{"compound": "ordered CdS0.25Se0.5Te0.25", "space_group": "Amm2", "method": "Stillinger-Weber (force field)", "atomic volume [Å³ per atom]": 28.4}
{"compound": "AlPbO3", "space_group": "P-31m", "method": "DFT-LDA", "atomic volume [Å³ per atom]": 14.1}
{"compound": "Cs4BeAs2", "space_group": "R-3m", "method": "SG4", "atomic volume [Å³ per atom]": 41.5}
{"compound": "ordered Cd0.75Mg0.25Se", "space_group": "I-42m", "method": "r²SCAN0", "atomic volume [Å³ per atom]": 27.9}
{"compound": "HgZn3Se2Te2", "space_group": "R3m", "method": "Stillinger-Weber (force field)", "atomic volume [Å³ per atom]": 26.6}
{"compound": "AlB3Sb3As", "space_group": "Pm", "method": "r²SCAN+SOC", "atomic volume [Å³ per atom]": 19.5}
{"compound": "Na2HfI6", "space_group": "R-3", "method": "HSE06+D3", "atomic volume [Å³ per atom]": 39.2}
{"compound": "BeAg2TiS4", "space_group": "I-42m", "system": "-1% uniaxial strain along [100]", "method": "r²SCAN+rVV10", "atomic volume [Å³ per atom]": 19.9}
{"compound": "indium disilicate", "space_group": "C2/m", "method": "PET-OMAD-S (machine-learned potential)", "atomic volume [Å³ per atom]": 12.1, "observed": "volume 11.89 Å³/atom (300 K, diffraction)"}
{"compound": "SrMgPt2Si2", "space_group": "P-3m1", "method": "DFT (PBEsol)", "atomic volume [Å³ per atom]": 18.9}
{"compound": "cubic rhenium trioxide", "space_group": "Pm-3m", "system": "at a pressure of 6 GPa", "method": "DFT (r2SCAN)", "atomic volume [Å³ per atom]": 12.9, "observed": "ReO3 (Pm-3m) at ambient pressure: volume 13.02 Å³/atom (diffraction)"}
{"compound": "Ga2AlSb3", "space_group": "I-4m2", "method": "DFT (r2SCAN)", "atomic volume [Å³ per atom]": 29.1}
{"compound": "YScTe", "space_group": "P4/nmm", "method": "MACE-MPA-0 (machine-learned potential)", "atomic volume [Å³ per atom]": 25.1}
{"compound": "GaBNAs", "space_group": "P-6m2", "system": "at a pressure of 1 GPa", "method": "rev-vdW-DF2", "atomic volume [Å³ per atom]": 15.7}
{"compound": "RuPt2Zn", "space_group": "I-4m2", "method": "DFT (PBEsol)", "atomic volume [Å³ per atom]": 14.1}
{"compound": "barium antimonate", "space_group": "P-31m", "method": "PET-OMat-S (machine-learned potential)", "atomic volume [Å³ per atom]": 16.4, "observed": "volume 15.59 Å³/atom (294 K, diffraction)"}